Calculated properties

[vdW-DF2] SnAl₂ZnO₆ [No. 164], +1.6% biaxial strain in the (0001) plane: average volume per atom = 12.3 A^3/atom
[GGA-PBEsol] ordered Sc₀.₂₅Al₀.₇₅N [No. 38], at 8 GPa: average volume per atom = 11.0 A^3/atom
[LDA] MgSiO3 post-perovskite [Cmcm]: average volume per atom = 8.0 A^3/atom [expt.: MgSiO3 (Pbca): volume = 10.42 Å³/atom (diffraction)]
[PET-OMat-S+D3(BJ) (machine-learned potential)] AsS₂ [No. 4]: average volume per atom = 21.2 A^3/atom